Computed values

At the GGA-PBE level, TaNbCN (No. 123) shows a DOS within ~0.2 eV of EF of 0.406 states/eV per atom and a mean carrier speed at the Fermi energy of 8.540 10⁵ m/s.
According to DFT-LDA, HfWTi2Si4 (Pm) has a DOS within ~0.2 eV of EF of 0.540 states/eV per atom.
At the GGA-PBE level, InBAlN3 (P3m1) shows a hole effective mass (harmonic mean over directions) of 0.558 m_0.
At the DFT-LDA level, PdMoTe4 (P2/m) (on the lattice of PtMoTe4) shows a DOS within ~0.2 eV of EF of 0.723 states/eV per atom.
According to GGA-PBE, W2MoSi6 (No. 21) (+1% uniaxial strain along [001], other dimensions held) has an E_strain of 1.640 meV atom⁻¹ and a longitudinal stress in uniaxial tension (+) or compression (−) of 3.948 GPa.
At the GGA-PBE level, InAlO3 (No. 12) shows an E_form of -2.13 eV per atom.
According to MACE-MPA-0 (machine-learned potential), GePb2O6 (No. 21) has an average volume per atom of 23.6 A^3/atom.
At the GGA-PBE level, GePb4 (R-3m) (remark: without LO-TO splitting) shows a top zone-centre optical mode of 153 cm-1.
According to HSE06@PBE, In2GaP3 (No. 44) (-2.4% uniaxial strain along [001], other dimensions held) has a calculated Eg^dir of 1.709 eV.
At the GGA-PBEsol level, AlBiFe2O6 (No. 146) shows an E_form of -1.64 eV per atom.
At the GGA-PBEsol level, Cs2Ni3P2I2 (Fmm2) (+1% biaxial strain in the (100) plane, other dimensions held) shows a calculated band gap of 1.22 eV.
At the SevenNet-0 (machine-learned potential) level, Na6O2BrI (No. 123) shows a lowest optical phonon frequency at Γ (imaginary shown as negative) of 66.20 cm-1.
At the GGA-PBEsol level, PbFe2HfO6 (No. 123) (at 6 GPa) (remark: doubtful) shows a magnetic moment of 0.33 Bohr magnetons per atom.
At the rev-vdW-DF2 level, MoWTe4 (No. 12) (+3.6% uniaxial strain along [010], other dimensions held) (remark: doubtful) shows a conduction-band effective mass of 0.62 m_0.
According to GGA-PBE, RbAgO (No. 139) has a conduction-band effective mass of 0.54 m_0.
According to SevenNet-l3i5 (machine-learned potential), VFe2Al (Fm-3m) (-2% biaxial strain in the (110) plane) has a lowest optical phonon frequency at Γ (imaginary shown as negative) of 205.1 cm-1.
At the GGA-PBE level, AuAlSb4O12 (No. 10) (-1.6% biaxial strain in the (010) plane) (remark: doubtful) shows a DOS within ~0.4 eV of EF of 0.101 states/eV per atom.
At the PET-OMat-S (machine-learned potential) level, Ni4GeSi3 (Cmc21) (remark: doubtful: it relaxed to a cell whose proportions differ from the given one's by over 8%; without LO-TO splitting) shows a top zone-centre optical mode of 406 cm-1.
According to GGA-PBEsol, FeCoNi (No. 156) (+3% uniaxial strain along [0001], other dimensions held) has a magnetic moment of 1.58 Bohr magnetons per atom. In the lab, unstrained Fe0.3333Co0.3333Ni0.3333 (alloy, Fm-3m) shows a saturation moment per atom of 1.7 μB (5 K, SQUID magnetometry).
According to SevenNet-l3i5 (machine-learned potential), CoCuGaSb (No. 26) (-1% biaxial strain in the (001) plane) has an E_strain of 0.339 meV atom⁻¹ and a mean in-plane normal stress in the tension-positive convention of -0.378 GPa.
At the revPBE level, a sheet of HAlO2 (+2.4% uniaxial strain in its plane, at right angles to a shortest lattice vector) shows a conduction-band effective mass of 0.54 m_0.
At the HSE level, TiSiO4 (No. 216) shows a calculated band gap of 5.87 eV.
According to HSE06@PBE, Mg2SnGeO6 (No. 146) has a calculated Eg^dir of 4.724 eV.
At the GGA-PBE level, K2Si2O5 (I41/a) (+2% biaxial strain in the (110) plane) shows a calculated band gap of 4.46 eV.
At the GGA-PBE level, NbAg (P4/nmm) (+1% biaxial strain in the (001) plane) shows a calculated band gap of 0.00 eV.
According to GGA-PBEsol, Ti2SeS (Imm2) (-1.5% biaxial strain in the (100) plane) (remark: doubtful) has a DOS within ~0.2 eV of EF of 0.210 states/eV per atom.
At the GGA-PBE level, GeSiCSn (No. 156) (+2.4% biaxial strain in the (0001) plane) shows a relative change in the (0001) interplanar spacing of -0.697 %.
At the vdW-DF level, PbMgSeTe (No. 160) shows a lowest optical phonon frequency at Γ (imaginary shown as negative) of 52.08 cm-1.
At the PBE+U level, Zn2Mn3O8 (C2/m) shows a lattice parameter along the a axis of 9.860 Å, a unit-cell edge length b of 5.783 Å, a unit-cell parameter c of 5.011 Å and a β (conventional cell) of 101.8 degrees.
At the PET-MAD-S 1.6 (machine-learned potential) level, Cd3ZnS4 (No. 65) shows an E_form of -0.73 eV per atom.
According to GGA-PBEsol, Rb2KTaO8 (No. 121) has a calculated Eg^dir of 3.327 eV.
According to MACE-MPA-0 (machine-learned potential), Sr2BiNbO6 (No. 123) has a lowest optical phonon frequency at Γ (imaginary shown as negative) of -174.7 cm-1.